Calculated properties

r2SCANh predicts that InNbO3 [#148] (remark: without LO-TO splitting) has a highest Γ-point phonon frequency of 774 1/cm.
vdW-DF-cx gives ScInSe2 [#166] a cell volume per atom of 24.6 Å³/atom.
r2SCAN predicts that a (110)-oriented zinc-blende boron monophosphide surface [#216] has an ionization energy of 5.68 eV.
r2SCAN+rVV10 gives Si3C2 [#160] a formation energy from the elements of -0.03 eV atom⁻¹.
Boltzmann equation in r2SCAN+rVV10 predicts that α-germanium(II) selenide (temperature: 300) has a directionally averaged lattice thermal conductivity κL at 300 K from the r2SCAN phonon BTE of 4.68 W m⁻¹ K⁻¹, a lattice thermal conductivity along the least conductive direction at 300 K (BTE, r2SCAN) of 1.40 W m⁻¹ K⁻¹, a max-to-min anisotropy ratio of the phonon thermal conductivity at 300 K from r²SCAN BTE calculations of 6.40, a mean phonon Γ/ω at 300 K (r2SCAN BTE) of 1.00 % and a fractional contribution of intermode tunnelling to κph at T = 300 K from the phonon Boltzmann equation in r2SCAN of 3.00 %. Experiment gives it a thermal conductivity of 2.2 W/(m K) (polycrystal, 300 K).
r2SCAN gives CaAgI3 [#148] a mass per unit volume of 4.50 g/cm^3, a signed distance to the hull of all other phases (positive above) of 22 meV/atom and an atomisation energy per atom of 2.97 eV atom⁻¹.
TASK predicts that ScAlCO [P3m1] has a calculated min. direct gap minus Eg (TASK mGGA) of 1.42 eV.
r2SCAN gives Ag4HgP12 [#14] a cell volume per atom of 19.8 Å³/atom.
linear response in r2SCAN gives Ga3S4 [Fd-3m] (spin-orbit: if heavy) a λep of 0.53.
r2SCAN+U gives CuBO2 [#122] (temperature: 300) a phonon thermal conductivity in the c direction at 300 K from the BTE with r2SCAN+U force constants of 11.10 W m⁻¹ K⁻¹.
r2SCAN gives Ca3Ga4C6 [#191] a cell volume per atom of 16.0 Å³/atom.
r2SCAN gives Nb2O3F3 [I213] a r.m.s. velocity on the Fermi surface of 3.97 10⁵ m/s.
r2SCAN predicts that a (110)-oriented Sr2CaTi3Pd6Sb6 surface [#43] has a specific surface energy of 0.93 J/m^2.
a fit to the RPA's screening (on r2SCAN's bands) predicts that Ba2WO5 [#99] has a screening wavenumber of 1.34 Å⁻¹.
r2SCAN gives Cu13Al2SnS16 [Cm] a width of the hyperbolic energy window of 0.22 eV, a CIE 1976 a,b chroma of 7, a lightness in CIE L*a*b* colour space of 58, an a* value of -2, a b* color value (+ yellow, − blue) of 7 and a smallest eigenvalue of the plasma frequency tensor of 0.44 eV.
PBEsol gives TiWRe2 [#166] a formation energy from the elements of -0.30 eV atom⁻¹.